Task: estimate the r2SCAN meta-GGA result for TaNi4Al5 (P4/mmm, tetragonal).
Answer: cell volume per atom 12.7 Å3/atom

Task: estimate the rev-vdW-DF2 result for Ca2MnI6 (P-31m, trigonal) (under 1 GPa).
Answer: cell volume per atom 35.7 Å3/atom

Q: What does r2SCAN meta-GGA give for Cu4ZnCdSi2S4Se4 (P1, triclinic) (under uniaxial strain of +1% in the [010] direction)?
A: The cell volume per atom is 20.1 Å3/atom.

Q: What does DFT (PBEsol) give for PbGeSi4N8 (I-4, tetragonal)?
A: The cell volume per atom is 11.0 Å3/atom.

Task: estimate the rVV10 result for C10H4Br2N4S4 (P21/c, monoclinic) (under 3 GPa).
Answer: cell volume per atom 13.1 Å3/atom
In the lab, C10H4Br2N4S4 (P21/c) at ambient pressure shows a volume of 15.41 Å³/atom (296 K, diffraction).

Task: estimate the DFT-LDA result for InAl3P2As2 (Cmm2).
Answer: cell volume per atom 22.3 Å3/atom

Task: estimate the PET-MAD-S 1.6 (machine-learned potential) result for Ag3GeS4 (Pmn21, orthorhombic).
Answer: cell volume per atom 22.4 Å3/atom

Task: estimate the r2SCAN meta-GGA result for LiZnCdGaSe4 (I-4) (+1.5% biaxial strain in the (110) plane).
Answer: cell volume per atom 24.9 Å3/atom

Q: What does HSE06 hybrid DFT give for InAl3As3Bi (Amm2)?
A: The cell volume per atom is 26.3 Å3/atom.

Task: estimate the DFT (PBEsol) result for CdB2GeO6 (R-3, rhombohedral).
Answer: cell volume per atom 9.7 Å3/atom

Task: estimate the PET-MAD-S 1.6+D3(BJ) (machine-learned potential) result for Se (R-3m) (at 8 GPa).
Answer: cell volume per atom 21.2 Å3/atom
In the lab, Se (P21/c) at ambient pressure shows a volume of 30.13 Å³/atom (diffraction).

Q: What does HSE06 hybrid DFT give for SrPdSi2 (Cmcm, orthorhombic)?
A: The cell volume per atom is 19.9 Å3/atom.